First-principles data

compound  symmetry  system  method  remark  volume [Å³ per atom]  experimental value
TaNbVN₃  P3m1, No. 156  under 4 GPa  SevenNet-l3i5 (machine-learned potential)  -  10.0  -
ordered IrGe₀.₂₅Si₀.₇₅  R3, No. 146  -  LDA  -  13.4  -
Sr2LaNbO6  P4/mmm  -  r2SCAN  -  16.1  -
InScMn2O6  P-3m1  -  MACE-MPA-0 (machine-learned potential)  -  12.0  -
NiNaF₃  Pm3̄m, No. 221  -  PBE+U  doubtful  12.2  NiNaF3 (Pnma): volume 11.42 Å³/atom (293 K, diffraction)
PbBeS₂  R3̄m, No. 166  -  AM05  -  18.1  -
ordered ZnS₀.₅Se₀.₅  P4̄m2, No. 115  -  PBEsol  -  20.7  -
BiSbSe₃  Cm, No. 8  under 3 GPa  PBE+D3(BJ)  -  24.8  -
H₂O  P4₂nm, No. 102  +2.4% axial strain in the [001] direction  r²SCAN+D3(BJ)  doubtful  5.9  unstrained H2O (R-3): volume 8.45 Å³/atom (diffraction)
TaSiC2  P-4m2  -  PBE  -  12.5  -
cubic SnTe  -  -  optB88-vdW  -  33.0  volume 31.11 Å³/atom (diffraction)
Ti₂Si₃C₅  P3m1, No. 156  +1.6% axial strain in the [11̄00] direction  MACE-MPA-0 (machine-learned potential)  -  11.7  -
InGaPAs  R3m  -  r²SCAN+D3(BJ)  -  24.0  -
GaB7N4P4  Pmm2  -  GFN1-xTB (tight binding)  -  12.8  -
AlGa₅N₆  P31m, No. 157  -  PET-MAD-S 1.6 (machine-learned potential)  -  11.2  -
Ge₃Pb₅C₅Sn₃  P3m1, No. 156  -  rev-vdW-DF2  -  22.3  -
Sn₃SSe₂  Cmmm, No. 65  -  PET-MAD-S 1.6 (machine-learned potential)  -  26.6  -
GaAlNAs  Pmm2  -  PET-OMAD-S (machine-learned potential)  -  16.1  -
GaN  P6₃/mmc, No. 194  -  PBE+D3(BJ)  -  9.9  GaN (P63mc): volume 11.52 Å³/atom (diffraction)
Cu₃In₅  Pm, No. 6  (001)-plane biaxial strain: -1%  PBEsol  -  19.6  -
Na5AsF2  P4/mmm  at 12 GPa  LDA  -  14.7  -
Ba₂ZnBiSb  Ima2, No. 46  (100)-plane biaxial strain: -1.2%  PET-OMat-S (machine-learned potential)  -  37.3  -
α-Fe  -  -  PBE  -  11.5  volume 11.78 Å³/atom (298 K, diffraction)
ordered Mg₀.₅Zn₀.₅O  P3m1, No. 156  (0001)-plane biaxial strain: +1.5%  PBEsol  -  12.0  -